Computed values

[VASP (PBEsol with hybrid band edges)] CdTe containing 10^17.4 P atoms/cm³, grown at 420 °C and anion richness 0.2 (0 = anion-poor, 1 = anion-rich) (remark: in holes, at the solubility limit): log10 of the doping limit per cm³ = 16.17
[r²SCAN+rVV10] Bi2HgS4 (space group C2/m): energy above competing phases = 42 meV/atom
[our DFT code (PBEsol)] Si: silicon with 1 C and 3 O added, and 1 Si removed, structure 7a3311: energy from the start = -0.43 eV
[DFT (r2SCAN)] SrBeSi (space group P63/mmc): shear modulus = 50 GPa, Young's modulus = 118 GPa
[r²SCAN+rVV10] LaH2 (space group P3m1): density = 5.26 g/cm³, energy above competing phases = 33 meV/atom, cohesive energy = 3.69 eV/atom, states at Fermi level = 0.26 per eV per atom [expt.: LaH2 (fcc, Fm-3m): density = 5.14 g/cm³]
[hybrid DFT (HSE06)] rhombohedral yttrium oxide fluoride (space group R-3m, rhombohedral): calculated band gap = 6.66 eV [expt.: band gap = 7.2 eV (powder)]
[DFT (r2SCAN)] rhombohedral cesium triiodogermanate: electronic permittivity by r2SCAN = 6.82
[vdW-DF-cx] LaHBr (space group R-3m, rhombohedral): net magnetic moment = 0.00 μB per atom